Computed values

GGA-PBE run on TaLaN2O [Fmmm, no. 69], +2% [010] uniaxial strain, lateral dimensions fixed finished: computed VBM–CBM gap = 0.8 eV [measured: unstrained TaLaN2O (phase not stated): optical gap 2.0 eV (powder, diffuse reflectance onset)]
HSEsol run on Al5P3As2 [R3m, no. 160], +2% uniaxial deformation along [0001] finished: computed VBM–CBM gap = 1.8 eV
WC run on B4 MgO, strained +1.12% in shear between [1-100] and [11-20] finished: computed VBM–CBM gap = 3.4 eV [measured: unstrained MgO (Fm-3m): band gap 7.77 eV (reflectance)]
r²SCAN+rVV10 run on MoW2TaSe8 [Pmm2, no. 25], (010) biaxial strain, ε = +2% finished: computed VBM–CBM gap = 0.0 eV
HSE06@PBE run on GaInS3 [R3c, no. 161] (remark: doubtful: the step to a band edge, which was taken from another method's bands, may not hold here) finished: computed VBM–CBM gap = 0.9 eV [measured: GaInS3 (P61): band gap 2.73 eV (imaging spectroscopic ellipsometry)]
TASK run on wurtzite BAs [P63mc] finished: computed VBM–CBM gap = 1.6 eV [measured: BAs (cubic (zinc blende), F-43m): band gap 1.82 eV (single crystal, 300 K, UV-visible absorption)]
GFN1-xTB (tight binding) run on SnSi4C5 [I-4m2], +0.75% biaxial strain in the (100) plane finished: computed VBM–CBM gap = 1.8 eV
HSE run on PbRb2O3 [Cmcm, no. 63] finished: computed VBM–CBM gap = 2.8 eV
r²SCAN run on Ni4SiGe3 [Pm, no. 6], strained +3.6% in shear between [001] and [100] finished: computed VBM–CBM gap = 0.0 eV
r²SCAN run on Zn2Pb2Se2TeS [P3m1, no. 156] finished: computed VBM–CBM gap = 0.9 eV
HSE run on PbSi2N4 [Cc] finished: computed VBM–CBM gap = 2.2 eV
GGA-PBE run on SnHfO4 [Cmmm, no. 65], (001) biaxial strain, ε = -0.5% finished: computed VBM–CBM gap = 2.2 eV
LAK run on Zr3HfN4 [C2/m, no. 12] finished: computed VBM–CBM gap = 0.0 eV
HSE06@PBE run on AlGa2In3P6 [Cm, no. 8] finished: computed VBM–CBM gap = 2.0 eV
SCAN run on LaTaO4 [Cmmm] finished: computed VBM–CBM gap = 2.8 eV
GGA-PBEsol run on Fe6ZrGe6 [P6/mmm, no. 191], (11-20) biaxial strain, ε = +1.2% finished: computed VBM–CBM gap = 0.0 eV
GGA-PBEsol run on CdAg7 [Cmmm, no. 65] finished: computed VBM–CBM gap = 0.0 eV
LDA (VWN) run on Ru2Ta4N3 [C2/m, no. 12], constrained to the Ta4Nb2N3 lattice finished: computed VBM–CBM gap = 0.0 eV
HSEsol run on SnTiSr2O6 [Fm-3m, no. 225] finished: computed VBM–CBM gap = 4.7 eV
GGA-PBEsol run on ReWTa2Zr2 [C2/m, no. 12] finished: computed VBM–CBM gap = 0.0 eV
LDA run on In2GeSiO7 [Cm, no. 8] finished: computed VBM–CBM gap = 2.4 eV
GGA-PBEsol run on SnPbAg2Te4 [I-4, no. 82], (001) biaxial strain, ε = -0.8% finished: computed VBM–CBM gap = 0.0 eV
GW (G0W0@LDA) run on zinc-blende GaAs [F-43m] finished: computed VBM–CBM gap = 1.0 eV [measured: band gap 1.4 eV (zincblende)]
HSE run on 4H-Si [P63/mmc] finished: computed VBM–CBM gap = 1.3 eV [measured: Si (diamond, Fd-3m): band gap 1.17 eV]
HSE06@PBE run on spinel Lu2CdS4 finished: computed VBM–CBM gap = 2.1 eV [measured: band gap 2.5 eV (powder, 300 K, optical)]
LDA run on AlGaIn2Se6 [Cm, no. 8] finished: computed VBM–CBM gap = 0.6 eV
GLLB-SC run on vacancy-ordered double perovskite SnRb2Br6 finished: computed VBM–CBM gap = 2.8 eV
HSE06@PBE run on ZnMgO2 [I-42d, no. 122], (100) biaxial strain, ε = +1% finished: computed VBM–CBM gap = 3.8 eV [measured: Mg0.5Zn0.5O (alloy): band gap 4.5 eV (film)]
LDA run on CoNi3 [R-3m], -1% uniaxial strain along [0001] finished: computed VBM–CBM gap = 0.0 eV
GGA-PBE run on Nb3TaAs2P2 [Cm, no. 8], (010) biaxial strain, ε = +0.75% finished: computed VBM–CBM gap = 0.0 eV
GW (G0W0@PBE) run on h-BN [P63/mmc, no. 194], -4.5% equibiaxial strain in (0001), other strain components zero finished: computed VBM–CBM gap = 5.7 eV [measured: unstrained BN (hexagonal, P63/mmc): band gap 5.9 eV]
GFN1-xTB (tight binding) run on TiSe2, 2D slab (remark: doubtful: so small a gap may close between the k-points) finished: computed VBM–CBM gap = 0.0 eV